Computed values

Compound	Space group	Case	experiment	Functional	Remark	Result
AuZn2	Pnma	-	-	r2SCAN	-	bulk modulus 104 GPa
Ni2OSiV3	Fd-3m, No. 227	-	-	r2SCAN	-	shear modulus 139 GPa; Young's modulus 339 GPa
BSn3Zr5	P63/mcm, No. 193	-	-	r2SCAN	-	density 7.40 g/cm³; energy above competing phases -32 meV/atom; cohesive energy 5.68 eV/atom; states at Fermi level 0.54 per eV per atom
BiTeTh2	P4/mmm, No. 123	spin-orbit: if heavy	-	Ziman's formula (on r²SCAN's electron-phonon coupling, with PBEsol's spin-orbit correction)	-	rise of the phonon-limited resistivity with temperature at 300 K in r2SCAN, with any correction for spin-orbit coupling 0.341 % per K
Fe5Te4	P4mm	-	-	r2SCAN	-	net magnetic moment 0.0 μB per atom
RuOsTe2S2	Pc	-	-	HSE06	-	computed band gap 0.7 eV
BaCu2O2	I41/amd, No. 141	temperature: 300, bands: hse06, carriers: holes, doping: 19	-	AMSET without the carriers' screening of phonons (r²SCAN's bands fitted to HSE06's, with spin-orbit coupling)	-	mobility of holes at 300 K by AMSET 3 cm²/(V s); mobility of holes at 300 K by AMSET along the second-best axis 1 cm²/(V s); share of polar phonons in the pure crystal's scattering of holes at 300 K 99 %; rate at which polar phonons scatter holes in the pure crystal at 300 K 320.7 per ps; mobility with 10¹⁹ holes per cm³ at 300 K by AMSET 3 cm²/(V s); conductivity with 10¹⁹ holes per cm³ at 300 K by AMSET 4 S/cm
Pt2TiO6	Pnnm	-	-	r2SCAN	-	shear modulus 105 GPa; Young's modulus 274 GPa
MoW3	Pm-3n, No. 223	(210) slab	-	r2SCAN	-	work function 4.4 eV
NaThSb2	Pbcm	(010) surface	-	r²SCAN+rVV10	-	surface energy 0.6 J/m²
F2InO2Y	P21, No. 4	(11-1) slab	-	r2SCAN	-	surface energy 0.8 J/m²
Ca2CuO6Os	P-1, No. 2	-	-	r²SCAN+U	-	density 6.18 g/cm³; states at Fermi level 0.343 per eV per atom
Cu3Ni	Pm-3m, No. 221	-	-	r²SCAN, harmonic	-	top of the phonon spectrum by r2SCAN 278 cm⁻¹; lowest phonon among the waves that double the cell (negative if imaginary) by r2SCAN 120 cm⁻¹; ratio of the lowest phonon gap's upper edge to its lower (1 if there is no gap) by r2SCAN 1; root-mean-square displacement of Ni along one axis at 0 K by r2SCAN 0.0411 Å; mean frequency of Ni's vibrations by r2SCAN 192 cm⁻¹; mean force constant of Ni by r2SCAN 137 N/m
Ti2Zr	C2/m, No. 12	-	-	r2SCAN	-	spin polarisation of the current, negative for the minority spin 0.00 %; lowest plasma frequency of any direction 2.98 eV; highest plasma frequency of any direction 3.83 eV; resistivity times mean free path 13.3 10⁻¹⁶ Ω m²; resistivity times mean free path, along the best axis 11.6 10⁻¹⁶ Ω m²; resistivity times mean free path, along the worst axis 17.4 10⁻¹⁶ Ω m²
InSbS4	I-4	-	-	r²SCAN+rVV10	-	net magnetic moment 0.0 μB per atom
N15Sc10Ti4	C2/m, No. 12	(22-1) slab	-	r2SCAN	-	surface energy 1.4 J/m²
NaScTi15O32	Pmm2	-	-	B3LYP	-	electronic permittivity 3.73; lowest optical vibration at Γ 18 cm⁻¹; highest vibration at Γ, with the longitudinal shift 892 cm⁻¹
HgPbSe2	P3m1, No. 156	wavelength: 980, thickness: 1000, diameter: 20, bias: 1, gap: HSE06, bands: hse06	-	AMSET (on HSE06's bands)	-	mobility of electrons in the photodiode 201.3 cm²/(V s); mobility of holes in the photodiode 17.0 cm²/(V s)
alpha-BiB3O6	C2	-	highest zone-centre phonon 1484 cm⁻¹ (single crystal, 300 K, polarized infrared reflectivity)	r²SCANh	without LO-TO splitting	highest zone-center phonon frequency 1493 cm⁻¹
AgBa2Ni2	P-3m1, No. 164	-	-	r2SCAN	-	shear modulus 9 GPa; Young's modulus 23 GPa
O8SrTa4	R3m, No. 160	-	-	r2SCAN	only rough, in a semimetal	ratio of the second-greatest to the greatest of the three principal plasma energies 1
SnSiTe2	Cm	-	-	r2SCAN	-	shear modulus 24 GPa; Young's modulus 58 GPa
SSe3Sn4	R-3m, No. 166	-	-	r²SCAN+rVV10	-	density 5.50 g/cm³; cohesive energy 3.55 eV/atom
NbRu2Ti	Fm-3m, No. 225	spin-orbit: if heavy	-	anisotropic Eliashberg theory in r²SCAN	-	superconducting temperature by anisotropic Eliashberg theory in r2SCAN, with any correction for spin-orbit coupling 15.5 K